{"formula": "SSeSn", "sg": "P3m1", "case": "antimony substitutional on selenium, -1.2% (0001) epitaxial strain, dopant fraction 1/9", "xc": "PBE+D3(BJ)", "substitution energy E_sub [eV]": 1.68}
{"formula": "wilkmanite (trinickel tetraselenide)", "case": "(001) slab, 10.5 Å thick", "xc": "BLYP", "remark": "doubtful: it includes the strain energy of another functional's geometry", "surface formation energy [J/m²]": 0.71}
{"formula": "LiNa2Te3Tl", "sg": "P4/mmm", "xc": "DFT-PBEsol", "shear modulus (VRH average) [GPa]": 7.00, "Young's modulus (Voigt–Reuss–Hill average) [GPa]": 19.37, "max. Γ phonon freq. (computed cell) [cm-1]": 202.7}
{"formula": "CTeW", "sg": "Cmc2_1", "case": "nanosheet, 1L", "xc": "PBE+D3(BJ)", "mean nearest-neighbour distance [Å]": 2.318, "separation of the outermost nuclei along the surface normal [Å]": 6.091, "lattice constant a [Å]": 2.969, "unit-cell edge length b [Å]": 5.164}
{"formula": "(001) rock salt tin selenide surface", "case": "11.9 Å thick", "xc": "hybrid DFT (HSE06)", "calculated Eg [eV]": 0.61, "observed": "bulk SnSe (orthorhombic distorted rocksalt): band gap 0.9 eV"}
{"formula": "(100) Ge2Si2TaTi surface", "sg": "C2", "case": "8.5 Å thick", "xc": "DFT (LDA)", "average DOS within approximately ±0.2 eV of the Fermi level [states/eV per atom]": 0.516}
{"formula": "WMo2Si6", "case": "(001) film, about 10 Å thick ({100} on the underlying tetragonal axes), with Ta for the outermost Mo", "xc": "DFT-PBEsol", "average DOS within approximately ±0.2 eV of the Fermi level [states/eV per atom]": 0.434}
{"formula": "(010) ordered Ta0.5Nb0.5As0.5P0.5 surface", "sg": "Pc", "case": "4.8 Å thick", "xc": "DFT (r2SCAN)", "surface formation energy [J/m²]": 1.76}
{"formula": "(11-20) rhombohedral sodium niobate surface", "sg": "R3c", "case": "5.5 Å thick", "xc": "PBE0@PBE", "calculated min. direct gap [eV]": 6.024, "observed": "bulk NaNbO3 (Pbcm): smallest direct gap 4.45 eV (295 K, spectroscopic ellipsometry)"}
{"formula": "(0001) rhombohedral indium oxide surface", "case": "14.6 Å thick", "xc": "HSE06@PBE", "CBM depth below vacuum [eV]": 4.95, "observed": "In2O3 (Ia-3): electron affinity 4.5 eV"}
{"formula": "(110) NaCl-type indium monotelluride surface", "case": "17.4 Å thick", "xc": "DFT (LDA)", "remark": "doubtful", "average DOS within approximately ±0.2 eV of the Fermi level [states/eV per atom]": 0.510}
{"formula": "(001) Ge2O6Sn surface", "sg": "C2/c", "case": "7.9 Å thick", "xc": "DFT-PBEsol", "calculated min. direct gap [eV]": 1.169}